Calculated properties

We ran MACE-MPA-0 (machine-learned potential) on PdNi6 (R-3) (remark: without LO-TO splitting) and found that its highest optical phonon frequency at Γ is 243 1/cm.

We ran PET-MAD-S 1.6 (machine-learned potential) on HfWO₄ (P2₁, monoclinic) (remark: without LO-TO splitting) and found that its highest optical phonon frequency at Γ is 711 1/cm.

We ran r2SCAN on hafnon (HfSiO₄) (+3.38% [100]/[001] shear strain) (remark: without LO-TO splitting) and found that its highest optical phonon frequency at Γ is 1029 1/cm. As measured, unstrained HfSiO4 (I41/amd) has a highest zone-centre phonon of 1022 cm⁻¹ (powder, Raman spectroscopy).

When WMo3S5Se3 (Pm) (+6.75% shear strain between [010] and [001]) is calculated with PBE+D3(BJ) (remark: without LO-TO splitting), the highest optical phonon frequency at Γ is 449 1/cm.

We ran PET-OMAD-S (machine-learned potential) on In₂AgZn (Fm3̄m, cubic) (remark: without LO-TO splitting) and found that its highest optical phonon frequency at Γ is 106 1/cm.

We ran LDA on cubic NbC (remark: without LO-TO splitting) and found that its highest optical phonon frequency at Γ is 550 1/cm. As measured, it has a zone-centre TO phonon of 17 THz (zone-centre optical mode, TO and LO not distinguished).

We ran PBEsol on TaNbCN (P3m1, trigonal) (under biaxial strain of -2.4% in the (101̄0) plane) (remark: without LO-TO splitting) and found that its highest optical phonon frequency at Γ is 702 1/cm.

When ordered Hf₀.₅Zr₀.₅GeO₄ (P4̄m2, tetragonal) is calculated with MACE-MPA-0 (machine-learned potential) (remark: without LO-TO splitting), the highest optical phonon frequency at Γ is 695 1/cm.

When rock-salt GaN (Fm-3m) is calculated with PBE (remark: without LO-TO splitting), the highest optical phonon frequency at Γ is 213 1/cm. Experimentally, GaN (F-43m) has a highest zone-centre phonon of 552 cm⁻¹.

We ran PET-OMat-S (machine-learned potential) on Cd₆Se₃TeS₂ (P2, monoclinic) (remark: without LO-TO splitting) and found that its highest optical phonon frequency at Γ is 252 1/cm.

When GeSb2Se2Te2 (Imm2) is calculated with PET-OMAD-S (machine-learned potential) (remark: without LO-TO splitting), the highest optical phonon frequency at Γ is 193 1/cm.

We ran PBE on LiBi (P4/mmm, tetragonal) (under an applied pressure of 1 GPa) (remark: without LO-TO splitting) and found that its highest optical phonon frequency at Γ is 272 1/cm.

We ran PBE on CsI (Pm3̄m, cubic) (cell parameters taken from CsBr) (remark: without LO-TO splitting) and found that its highest optical phonon frequency at Γ is 77 1/cm. In experiments on unstrained CsI (Pm-3m), the highest zone-centre phonon is 63.7 cm⁻¹ (give or take 1.7).

We ran SevenNet-l3i5+D3(BJ) (machine-learned potential) on ordered Cd₀.₄Zn₀.₆Te (R3m, rhombohedral) (remark: without LO-TO splitting) and found that its highest optical phonon frequency at Γ is 183 1/cm.

When ordered W₀.₅Mo₀.₅O₃ (P4/n, tetragonal) is calculated with PBE (remark: without LO-TO splitting), the highest optical phonon frequency at Γ is 1013 1/cm.

When ordered In₀.₅Al₀.₅Sb (P3m1, trigonal) is calculated with PET-OMAD-S+D3(BJ) (machine-learned potential) (remark: without LO-TO splitting), the highest optical phonon frequency at Γ is 308 1/cm.

When LiBaAs (P6̄m2, hexagonal) (under biaxial strain of -1.2% in the (0001) plane) is calculated with PBEsol (remark: without LO-TO splitting), the highest optical phonon frequency at Γ is 379 1/cm.

We ran SevenNet-l3i5+D3(BJ) (machine-learned potential) on InGaY2N4 (P-42m) (remark: without LO-TO splitting) and found that its highest optical phonon frequency at Γ is 607 1/cm.

We ran PBEsol on Pd5CaSe (P4/mmm) (remark: without LO-TO splitting) and found that its highest optical phonon frequency at Γ is 237 1/cm.

When NbMo₃N₄ (P6̄m2, hexagonal) is calculated with PET-OMat-S (machine-learned potential) (remark: without LO-TO splitting), the highest optical phonon frequency at Γ is 621 1/cm.

We ran PBEsol on L10 TiGa (P4/mmm, tetragonal) (under biaxial strain of +1.6% in the (001) plane) (remark: without LO-TO splitting) and found that its highest optical phonon frequency at Γ is 268 1/cm.

When Mg₂OsH₆ (Fm3̄m, cubic) (under biaxial strain of +3% in the (111) plane) is calculated with PBEsol (remark: without LO-TO splitting), the highest optical phonon frequency at Γ is 2071 1/cm.

We ran PBEsol on MoAl (Cmmm, orthorhombic) (uniaxial strain ε = +4.5% along [100]) (remark: without LO-TO splitting) and found that its highest optical phonon frequency at Γ is 355 1/cm.

When α-NiS (P63/mmc) is calculated with PBE (remark: without LO-TO splitting), the highest optical phonon frequency at Γ is 273 1/cm. In experiments on NiS (R3m), the highest zone-centre phonon is 370 cm⁻¹ (Raman).